DFT results

crystal & space group & system & theory & remark & result & measured \\
\hline
tetragonal Y$_2$O$_2$Se (yttrium oxyselenide) & I4/mmm, #139 & - & HSE06 & - & calculated band gap 2.96 eV & - \\
ZrTa7C4 & P3m1 & - & r2SCAN & - & density 13.74 g/cm³; mean distance to the nearest neighbour 2.201 Å; lattice constant a 6.264 Å; lattice constant c 4.999 Å; mean distance from Ta to its 3 nearest neighbours 2.195 Å; mean distance from Zr to its 3 nearest neighbours 2.281 Å & - \\
Ru2PtNi & R3m & (11-20) surface, 4.0 Å film & PBEsol & - & work function 4.77 eV & - \\
monoclinic Cr$_2$AgS$_4$ (chromium silver sulfide) & C2/m, #12 & - & LDA & doubtful: it includes the strain energy of another functional's geometry & energy of formation -0.61 eV/atom & - \\
orthorhombic Ti$_3$Rh$_2$NiGaAl$_2$ & Amm2, #38 & Nb at the Ti position (Nb$_{Ti}$) (site 1 of 2), x_Nb = 11.1% & r2SCAN+rVV10 & - & density of states within about 0.4 eV of the Fermi level 0.479 states/eV per atom & - \\
tetragonal HfNb$_5$B$_4$ (hafnium niobium boride) & P4/m, #83 & - & mBEEF & - & calculated band gap 0.00 eV & - \\
monoclinic CaC$_2$N$_2$S$_2$ & C2/c, #15 & - & PBEsol+D3(BJ) & - & volume 16.0 Å³/atom & volume 17.37 Å³/atom (diffraction) \\
trigonal Mg$_2$Pd$_3$Sb (magnesium palladium antimonide) & P$\bar{3}$m1, #164 & (11$\bar{2}$0)-oriented surface, 9.1 Å thick & mBEEF & - & work function 4.24 eV & - \\
tetragonal intermetallic RhAg$_2$In & P4/mmm, #123 & neutral Ag monovacancy (V$_{Ag}$), 32 atoms per supercell & r2SCAN & - & mean outward shift of the defect site's first shell of neighbours -0.049 Å; largest shift of a host atom 0.126 Å & - \\
orthorhombic GeSiCSn & Pmm2, #25 & N at the C position (N$_{C}$) (next to 4 Sn), 1 in every 8 substituted & r2SCAN & - & lattice constant a 3.669 Å; lattice constant b 3.776 Å; lattice constant c 10.65 Å; mean distance from the doped site to its 4 nearest neighbours 2.233 Å; change in volume per atom 0.206 % & - \\
tetragonal Zr$_4$TaNbSi$_4$ (zirconium tantalum niobium silicide) & P4/m, #83 & - & MS-B86bl & - & density of states within about 0.4 eV of the Fermi level 0.465 states/eV per atom & - \\
tetragonal La$_2$RhNiB$_2$N$_2$ & P$\bar{4}$m2, #115 & neutral Ni monovacancy (V$_{Ni}$), 32 atoms per supercell & LDA & - & density of states within about 0.4 eV of the Fermi level 0.343 states/eV per atom & - \\
triclinic Sn$_3$SiC$_2$ & P1, #1 & - & PBEsol & - & volume 19.1 Å³/atom & - \\
PtSTe & C2/m & - & r2SCAN+rVV10 & - & density of states within about 0.4 eV of the Fermi level 0.261 states/eV per atom & - \\
Ca4YSe5 & I4/m & - & PBEsol & - & volume 24.5 Å³/atom & - \\
triclinic CuAg$_3$Si$_2$S$_2$Se$_4$ & P1, #1 & - & HSE06 & - & calculated band gap 1.85 eV & - \\
monoclinic intermetallic FePd$_4$Co$_4$ & C2/m, #12 & - & PBEsol & - & density 10.50 g/cm³; mean distance to the nearest neighbour 2.512 Å; lattice constant a 8.211 Å; lattice constant b 3.719 Å; lattice constant c 7.798 Å; β of the conventional cell 107.6 ° & - \\
rhombohedral intermetallic Pd$_2$NiAu & R$\bar{3}$m, #166 & (10$\bar{1}$0)-oriented surface, 4.0 Å thick & PBEsol & - & work function 5.15 eV & - \\
cubic intermetallic ScAgZnAl & F$\bar{4}$3m, #216 & (110)-oriented surface, 9.1 Å thick & rVV10 & - & density of states within about 0.2 eV of the Fermi level 0.504 states/eV per atom & - \\
Sc4Zn6SiGe & Fmm2 & - & HSE06 & - & energy of formation -0.49 eV/atom & - \\
orthorhombic intermetallic TiPt$_2$ & Immm, #71 & (010)-oriented surface, 9.4 Å thick & r2SCAN & - & mean distance to the nearest neighbour 2.649 Å; distance between the film's outermost nuclei 7.423 Å; shortest distance between two atoms 2.590 Å & - \\
monoclinic Ga$_5$P$_2$As$_2$Sb & Cm, #8 & - & PBEsol & - & energy of formation -0.29 eV/atom & - \\
Y3GeTe2 & P-3m1 & neutral B interstitial, 24-atom cell, from the pure elements & LDA & doubtful: it includes the strain energy of another functional's geometry & defect formation energy 2.53 eV & - \\
L12 Ni3Ge & Pm-3m & - & r2SCAN & - & bulk modulus 213 GPa & - \\
cubic Cu$_3$ZnTe$_4$ (copper zinc telluride) & P$\bar{4}$3m, #215 & neutral interstitial O (O$_{i}$), 32 atoms per supercell & LDA+U & - & density of states within about 0.4 eV of the Fermi level 0.542 states/eV per atom & - \\
Mg3Zn5S5Se3 & Pm & Cl substituting for Se (site 3 of 3), 1 in 6 & r2SCAN+rVV10 & - & substitution energy 1.41 eV & - \\
monoclinic In$_5$AlNP$_5$ & Cm, #8 & neutral P monovacancy (V$_{P}$) (site 3 of 5), 24 atoms per supercell & r2SCAN & - & mean outward shift of the defect site's first shell of neighbours -0.134 Å; largest shift of a host atom 0.275 Å & - \\
monoclinic In$_2$MnZr$_2$S$_6$ (indium manganese zirconium sulfide) & C2/m, #12 & Zn at the In position (Zn$_{In}$), 1 in every 6 substituted & LDA & not the ground state; doubtful: it includes the strain energy of another functional's geometry & substitution energy 1.10 eV & - \\
hexagonal Zr$_3$Nb$_2$MoN$_6$ (zirconium niobium molybdenum nitride) & P$\bar{6}$m2, #187 & vanadium at the Nb position, 1 in every 8 substituted & r2SCAN & - & density of states within about 0.4 eV of the Fermi level 0.442 states/eV per atom & - \\
monoclinic Y$_2$Hf$_2$N$_3$ (yttrium hafnium nitride) & C2/m, #12 & - & PBEsol & - & energy of formation -1.64 eV/atom & - \\
cubic intermetallic HfV & Pm$\bar{3}$m, #221 & - & RPA@PBEsol & doubtful: it includes the strain energy of another functional's geometry & energy of mixing from V and Hf in the Im-3m structure 58.62 meV/atom & - \\
tetragonal TiTa$_2$NbC$_4$ (titanium tantalum niobium carbide) & P4/mmm, #123 & (110)-oriented surface, 8.8 Å thick & HSE06 & - & calculated band gap 0.00 eV & - \\